[DFT (r2SCAN)] ZrHg2Sb [I-4m2], -2.4% biaxial strain in the (001) plane: cell volume per atom = 21.9 A^3/atom
[r²SCAN+rVV10] CdZn3S2Se2 [Pmm2] (remark: doubtful: it includes the strain energy of another functional's geometry): ΔHf = -0.86 eV/atom
[DFT (r2SCAN)] Ti2CoAl4 [Cm]: lattice parameter a = 9.975 angstrom, cell parameter along the b axis = 3.029 angstrom, c-axis length = 6.943 angstrom, density ρ = 4.204 g/cm3, average nearest-neighbor distance = 2.560 angstrom, angle β between the conventional lattice vectors a and c = 98.60 °
[Stillinger-Weber (force field)] 6H-zinc(II) sulfide [P63mc], -1% biaxial strain in the (10-10) plane: E_strained − E_unstrained = 1.289 meV per atom, average in-plane normal stress (+ tensile, − compressive) = -1.094 GPa
[r²SCAN+D3(BJ)] CuZnGaO3 [P3m1]: density ρ = 6.806 g/cm3, average nearest-neighbor distance = 2.032 angstrom, lattice parameter a = 2.976 angstrom, c-axis length = 7.846 angstrom, avg. NN distance at the Ga site (6 neighbors) = 2.016 angstrom
[MACE-MPA-0 (machine-learned potential)] VMnPd6 [P4/mmm]: incompressibility = 161 GPa
[DFT (r2SCAN)] HfTiZr2Ta4Ge4 [P4mm], +2% uniaxial strain along [100], other dimensions held: D(E) averaged from about 0.4 eV below to about 0.4 eV above EF = 0.501 states/eV per atom, E_strained − E_unstrained = 4.264 meV per atom, stress along the uniaxial loading direction (positive for tension) = 3.973 GPa
[HSE06+D3] CH6BF4N3 [R3m] (remark: doubtful: the pseudopotential, basis or grid may have caused an error): cell volume per atom = 9.0 A^3/atom; vs experiment: volume = 9.73 Å³/atom (diffraction)
[DFT (r2SCAN)] Mg2HgBN3 [I4/mmm]: calculated VBM–CBM gap = 0.00 eV
[vdW-DF-cx] LaYAl2O6 [Imm2], at 6 GPa: calculated direct band gap = 4.087 eV
[DFT (LDA)] MnFe3 [P4/mmm] (remark: doubtful: it includes the strain energy of another functional's geometry): energy relative to the P2/m phase = -4.08 meV per atom
[PET-OMat-S (machine-learned potential)] Fe4IrNiSi2 [P-4m2]: Hill-averaged shear modulus GH = 68.64 GPa, Young's modulus (Voigt–Reuss–Hill average) = 185.4 GPa, stiffness matrix element C11 = 331.7 GPa, stiffness matrix element C12 = 113.4 GPa, stiffness matrix element C13 = 178.5 GPa, stiffness matrix element C33 = 257.4 GPa
[DFT-PBEsol] HfMo3Se2Te6 [P3m1], -2.4% uniaxial strain along [0001]: calculated VBM–CBM gap = 0.00 eV
[DFT (r2SCAN)] Y3PdNiCuSi3 [P-6], +1.2% biaxial strain in the (0001) plane: lattice parameter a = 7.020 angstrom, c-axis length = 3.772 angstrom, density ρ = 5.979 g/cm3, average nearest-neighbor distance = 2.663 angstrom, shortest Pd–neighbor distance in the first coordination shell = 2.788 angstrom, maximum distance from Pd to its first-shell neighbors = 2.858 angstrom
[DFT (r2SCAN)] Ca2CoOsO6 [I4/m]: cell volume per atom = 11.3 A^3/atom
[HSEsol] IrSiP [Pmn21], +1.5% biaxial strain in the (010) plane: calculated direct band gap = 1.263 eV
[MS2] PdIn [C2/m]: D(E) averaged from about 0.2 eV below to about 0.2 eV above EF = 0.365 states/eV per atom
[DFT-PBEsol] W5Mo4 [I4/mmm]: cell volume per atom = 15.6 A^3/atom
[DFT-PBEsol] Ti3TaAl2N2 [P-3m1], P-3m1 order with 0% unlike pairs: ΔHf = -1.18 eV/atom
[GW (G₀W₀@PBEsol)] alpha-trilithium antimonide, +3.6% biaxial strain in the (0001) plane: calculated direct band gap = 2.500 eV; vs experiment: Li3Sb (Fm-3m): smallest direct gap = 3.1 eV (film, optical)
[GLLB-SC] CsGeTaS5 [P-1] (remark: doubtful): CBM effective mass = 0.60 mₑ
[DFT (r2SCAN)] Y2Si2O7 [P21/m], -1% biaxial strain in the (010) plane: CBM effective mass = 0.49 mₑ
[DFT (r2SCAN)] Ba2CuO3 [Immm], -1.6% biaxial strain in the (001) plane: maximum distance from Cu to its first-shell neighbors = 2.025 angstrom, out-of-plane strain normal to (001) = 1.295 %
[HISS] C10H10Br2N2 [P-1], at 4 GPa: CBM effective mass = 1.58 mₑ
[GAM] Sc3HfCo4 [Pmmm], no spin (remark: doubtful: it includes the strain energy of another functional's geometry): relative energy (reference: run with ferromagnetic initial moments) = 39.30 meV per Co atom
[DFT-PBEsol] SrO [P63/mmc], +2% biaxial strain in the (11-20) plane: CBM effective mass = 0.33 mₑ; vs experiment: unstrained SrO (Fm-3m): electron mass = 0.77 m_e (polaron, Hall mobility)
[DFT (r2SCAN)] TaVSi2As2 [P4mm], +3.6% biaxial strain in the (110) plane: D(E) averaged from about 0.2 eV below to about 0.2 eV above EF = 0.242 states/eV per atom, E_strained − E_unstrained = 43.27 meV per atom, average in-plane normal stress (+ tensile, − compressive) = 11.56 GPa
[hybrid DFT (HSE06)] Ta7Ni [Pm-3]: cell volume per atom = 17.3 A^3/atom
[r²SCAN+SOC] ScAg5As [P4/mmm], +1% biaxial strain in the (001) plane: cell volume per atom = 19.4 A^3/atom
[vdW-DF] Ge3Bi2S6 [R3m], at 0.5 GPa: D(E) averaged from about 0.4 eV below to about 0.4 eV above EF = 0.199 states/eV per atom
[PET-OMat-S (machine-learned potential)] HfTi3P2 [I4mm]: cell volume per atom = 15.5 A^3/atom
[DFT (r2SCAN)] V4W4Sn [Imm2], at 2 GPa: lattice parameter a = 3.136 angstrom, cell parameter along the b axis = 9.301 angstrom, c-axis length = 9.369 angstrom, density ρ = 12.86 g/cm3, average nearest-neighbor distance = 2.606 angstrom, shortest Sn–neighbor distance in the first coordination shell = 2.750 angstrom